compound, symmetry, case, functional, remark, cell volume per atom [Å3/atom], experiment
C₄F₁₂O₅Sb₂, "C2/c, #15", under 4 GPa pressure, r2SCAN+D4, -, 11.5, C4F12O5Sb2 (C2/c) at ambient pressure: volume 14.76 Å³/atom (diffraction)
Fe₂Pt, "C2/m, #12", under 3 GPa pressure, PBEsol, -, 12.6, -
CuTeAsSe, "R3m, #160", -, HSE06, -, 25.9, -
MgCd₃S₃Se, "Pmm2, #25", -, HSE06, -, 20.4, -
CuAuSn₆, "R3̄, #148", -, r2SCAN, -, 24.4, -
Ga3AlN4, Cm, -, PBEsol, -, 11.1, -
Ag₂ZnO₄, "Fd3̄m, #227", -, r2SCAN, -, 12.4, -
WVO4, I41md, +3% uniaxial strain along [100], r2SCAN, -, 10.6, -
B2 NiTi, Pm-3m, at 16 GPa, HSE06, -, 12.2, NiTi (P21/m) at ambient pressure: volume 13.64 Å³/atom (diffraction)
Al₄PAsSb₂, "Cm, #8", under uniaxial strain of +1.5% in the [001] direction, MACE-MPA-0 (machine-learned potential), -, 25.6, -
HgS, "R3m, #160", -, PBEsol, -, 25.5, HgS (F-43m): volume 25.05 Å³/atom (diffraction)
Sr₂CaAsPO₈, "R3m, #160", -, MACE-MPA-0 (machine-learned potential), -, 13.5, -
isoferroplatinum (FePt₃), -, -0.8% biaxial strain parallel to (001), PBEsol, not the ground state, 14.2, unstrained FePt3 (Pm-3m): volume 14.42 Å³/atom (diffraction)
HfSn4S4Se6, P3m1, -, LDA, -, 23.2, -
Mg₄Be₃S₆Se, "R3m, #160", -, r2SCAN, -, 19.4, -
WS₃, "P1̄, #2", -, rVV10, -, 20.1, -